Experimentally, AlSb (F-43m) has a shear modulus of 31.1 GPa (zincblende, isotropic polycrystal average), a Young's modulus of 83 GPa (polycrystal, 298 K), a C11 of 89.4 GPa (ZnS type, single crystal, adiabatic), a C12 of 44.3 GPa (cubic ZnS structure) and a C44 of 41.55 GPa (sphalerite, 300 K, ultrasonic wave propagation). Calculations on AlSb (aluminum antimonide) (space group F4̄3m, cubic) with PET-OMAD-S (machine-learned potential) yield a Voigt–Reuss–Hill shear modulus of 29.35 GPa, a polycrystalline Young's modulus (Hill) of 73.01 GPa, a C11 of 74.40 GPa, a C12 of 34.00 GPa, a C44 of 37.71 GPa and a frequency of the highest optical mode at Γ in the computed cell of 339.9 1/cm.
Calculations on CaAuAs (calcium gold arsenide) (space group F4̄3m, cubic) with WC yield a computed energy band gap of 0.00 eV.
Calculations on NaInSe₂ (sodium indium selenide) (space group R3̄m, rhombohedral) ((0001) plane strained biaxially by -2.4%) with HSE06@PBE yield a computed energy band gap of 1.70 eV.
In experiments on Cl2Sr (Fm-3m), the band gap is 7.5 eV (Cl K and L2). Calculations on fluorite-type Cl₂Sr with GW (G0W0 from PBE) yield a computed energy band gap of 7.74 eV.
With GGA-PBE, we obtain for TiZr₂NbN₄ (titanium zirconium niobium nitride) (space group P6̄m2, hexagonal) (with the lattice vectors of HfZr₂NbN₄) an electronic density of states near the Fermi level (within about 0.2 eV) of 0.433 states/eV per atom.
Calculations on intermetallic Li₂MgAg₃ (space group P3̄m1, trigonal) with PET-OMAD-S (machine-learned potential) yield a Voigt–Reuss–Hill shear modulus of 16.45 GPa, a polycrystalline Young's modulus (Hill) of 44.84 GPa, a frequency of the highest optical mode at Γ in the computed cell of 361.7 1/cm, a ΔE_mix vs. Pm3̄m MgAg and Pm3̄m LiAg of 1.612 meV per atom, a Poisson's ratio (Voigt–Reuss–Hill average) of 0.363 and an isotropic aggregate VP of 3.499 km/s.
Calculations on dolomite C₂CaMgO₆ with r²SCAN yield a computed direct band gap of 6.134 eV.
With r2SCAN+rVV10, we obtain for Al₂GaP₂Sb (space group P3m1, trigonal) a formation energy per atom of -0.41 eV atom⁻¹.
With GGA-PBE, we obtain for Mg₂Ni₃N (magnesium nickel nitride) (space group R3̄m, rhombohedral) a formation energy per atom of 0.13 eV atom⁻¹.
When NiSnTi (half-Heusler, F-43m) is measured, the electron mass is 1.9 m_e (polycrystal, 1.3e+19 carriers per cm³, 298 K, density-of-states, derived from Seebeck coefficient and carrier density, minor Ti6Sn5 and Sn phases, Seebeck and Hall). Calculations on half-Heusler NiSnTi (under an applied pressure of 5 GPa) with WC yield an electron effective mass of 0.74 m_e.
With PET-OMAD-S (machine-learned potential), we obtain for PbNb₂O₆ (lead niobium oxide) (space group P3̄1m, trigonal) (remark: without LO-TO splitting) a highest-frequency Γ mode without LO–TO splitting of 697 1/cm.
Experiment gives unstrained BP (F-43m) a volume of 11.68 Å³/atom (diffraction). With GGA-PBEsol, we obtain for zinc blende BP (space group F4̄3m, cubic) ((001) plane strained biaxially by -3%) a cell volume per atom of 11.0 Å3/atom.
When unstrained Cu (Fm-3m) is measured, the volume is 11.81 Å³/atom (diffraction). With GGA-PBEsol, we obtain for fcc Cu ((001) plane strained biaxially by -0.8%) a cell volume per atom of 11.3 Å3/atom.
Calculations on BInPSb (space group R3m, rhombohedral) ((0001) plane strained biaxially by -1.5%) with HSE06@PBE yield a computed direct band gap of 1.518 eV.
With SCAN, we obtain for α-Ti (space group P63/mmc) an electronic density of states near the Fermi level (within about 0.2 eV) of 0.916 states/eV per atom and a mean Fermi velocity ⟨vF⟩ of 3.024 10⁵ m/s.
With GGA-PBE, we obtain for ScYN₂ (scandium yttrium nitride) (space group R3m, rhombohedral) (with the lattice vectors of ScInN₂) an electron effective mass of 0.95 m_e.